Simulation summary

Compound & Space group & Case & Theory & Remark & Result & experimental value \\
\hline
ScGaO3 & Pnma & - & HSEsol & - & computed VBM–CBM gap 6.08 eV & - \\
InAlN2 & #156 & (11-20) surface, 6.6 Å thick & PBE0@PBE & - & computed VBM–CBM gap 2.87 eV & Al0.5In0.5N (alloy, wurtzite, P63mc): optical gap = 2.56 eV (film, sputtered on sapphire, degenerate n-type 10^20-10^21 cm-3, Burstein-Moss shifted) \\
CaAl2Ge2 & #164 & point defect Ga(Al), on 1 of 12 sublattice sites & DFT (LDA) & - & D(E) averaged from about 0.4 eV below to about 0.4 eV above E_F 0.137 states/eV per atom & - \\
AlN & #216 & (1 1 0) surface, 12.4 Å thick & r2SCAN+D3(BJ) & - & computed direct gap E_g,dir 3.570 eV & AlN (F-43m): smallest direct gap = 5.93 eV (film, spectroscopic ellipsometry) \\
NaAlSi & #129 & (1 0 0) surface, 4.1 Å thick & DFT (PBEsol) & - & electron affinity (EA) 2.84 eV & - \\
Ge2SeS & #26 & atomically thin sheet, 3 layers thick & HSE06@PBE & - & computed direct gap E_g,dir 1.640 eV & bulk Ge2SeS (alloy, Pnma): smallest direct gap = 1.38 eV (polarised absorption and photoreflectance) \\
lautite (CuAsS) & #62 & point defect P(S), on 1 of 8 sublattice sites & r2SCAN+SOC & doubtful: it includes the strain energy of another functional's geometry & substitution energy E_sub 0.75 eV & - \\
Zr4Co7Si6 & #229 & point defect W(Zr), on 1 of 8 sublattice sites & DFT (r2SCAN) & - & substitution energy E_sub 2.45 eV & - \\
W2MoGe2Si4 & #44 & - & DFT (r2SCAN) & doubtful & D(E) averaged from about 0.2 eV below to about 0.2 eV above E_F 0.091 states/eV per atom & - \\
BeZn3S4 & P-43m & - & LDA+U & doubtful: it includes the strain energy of another functional's geometry & E_mix (ref. BeS and ZnS, both F-43m) 15.72 meV per atom & - \\
CaCdNi5Zn5 & #156 & - & DFT (PBEsol) & doubtful: the cell and its end members may not have kept one structure & E_mix (ref. Ca2Ni5Zn5 and Cd2Ni5Zn5, both P-3m1) 2.280 meV per atom & - \\
Sr2PbTiO6 & #87 & - & DFT (PBEsol) & - & lattice parameter a 5.652 Å; lattice parameter c 8.218 Å; calculated density 6.659 g cm⁻³; average nearest-neighbor distance ⟨d_NN⟩ 2.096 Å; avg. distance from Sr to its 8 NNs 2.698 Å & - \\
NaCuAs & #194 & point defect Ti(Na), on 1 of 8 sublattice sites & DFT (r2SCAN) & doubtful & D(E) averaged from about 0.4 eV below to about 0.4 eV above E_F 0.415 states/eV per atom & - \\
InGa3P2As2 & Pm & - & DFT (r2SCAN) & - & shear sound speed (polycrystalline) 3.035 km s⁻¹; θ_D from elastic constants 353.6 K & - \\
InAl4Sb5 & #160 & (11-20) surface, 4.5 Å thick & DFT (r2SCAN) & - & electron affinity (EA) 3.67 eV & - \\
Mg4ZnO5 & #71 & (0 1 0) surface, 8.4 Å thick & DFT (PBEsol) & - & IP 4.97 eV & - \\
BAlN2 & #156 & (11-20) surface, 5.7 Å thick & CHGNet 0.3.0 (machine-learned potential) & - & surface energy per unit area -0.03 J/m^2 & - \\
O'3-NaNiO2 & - & - & DFT (r2SCAN) & - & volume per atom 9.7 Å³/atom & volume = 9.98 Å³/atom (diffraction) \\
TiGe2SiO8 & #59 & - & PBEsol+U & - & hole effective mass (harmonic mean over directions) 1.452 m_e & - \\
Cu2ZnSnSe4 & #121 & point defect Ga(Sn), on 1 of 4 sublattice sites & DFT (PBEsol) & - & lattice parameter a 5.623 Å; lattice parameter c 11.32 Å; ⟨d⟩ from the doped site to its 4 NNs 2.449 Å; volume change per atom -1.565 % & - \\
HfCl4 & #2 & - & PBE+D3(BJ) & - & lattice parameter a 6.175 Å; b lattice parameter 6.308 Å; lattice parameter c 7.388 Å & - \\
Ga2AlP2Sb & - & (11-20) film, about 8 Å thick (on the ordered crystal's own axes), with As for the outermost Sb & DFT (PBEsol) & - & IP 5.18 eV & - \\
θ-Al2O3 & #12 & - & WC & doubtful: it includes the strain energy of another functional's geometry & heat of formation -3.06 eV atom⁻¹ & Al2O3 (α, R-3c): formation enthalpy = -1669.8 kJ/mol (298 K) \\
beta-Si3N4 & - & point defect C(N) (site 1 of 2), on 1 of 16 sublattice sites & hybrid DFT (HSE06) & - & computed largest gap near E_F 2.421 eV; computed energy gap between occupied and unoccupied states 1.915 eV; net μ_spin per cell 1 μ_B; max. atomic spin moment m_s 0.386 μ_B & undoped Si3N4 (amorphous): band gap = 5.0 eV (stoichiometric) \\
Ga6AlInO12 & #1 & - & r2SCAN+D3(BJ) & doubtful: it includes the strain energy of another functional's geometry & E_mix (ref. Ga3AlO6 and Ga3InO6, both Cm) -18.46 meV per atom & - \\
Be3ZnS2Se2 & #160 & (11-20) surface, 3.6 Å thick & WC & doubtful: it includes the strain energy of another functional's geometry & surface energy per unit area 0.47 J/m^2 & - \\
Ba3SrAl2Nb2O12 & #107 & - & rSCAN & doubtful & hole effective mass (harmonic mean over directions) 1.496 m_e & - \\
W2Se3Te & #156 & - & HSE06@PBE & - & computed largest gap near E_F 1.296 eV; computed energy gap between occupied and unoccupied states 1.296 eV & - \\
In6P2As3Sb & #8 & - & DFT (PBE) & doubtful: it includes the strain energy of another functional's geometry & heat of formation -0.21 eV atom⁻¹ & - \\
NbWTi2O8 & #71 & - & MACE-MPA-0 (machine-learned potential) & - & volume per atom 11.6 Å³/atom & - \\
Ti2CoAuGe2 & #31 & (1 0 0) surface, 7.6 Å thick & DFT (PBEsol) & - & workfunction 4.60 eV & - \\
orthorhombic Sb2Se3 & #62 & atomically thin sheet, 2 layers thick & optB88-vdW & - & IP 5.27 eV & Sb2Se3 (orthorhombic, Pbnm setting, Pnma): ionisation energy = 5.13 eV ((100) face, XPS valence band edge and secondary electron cut-off) \\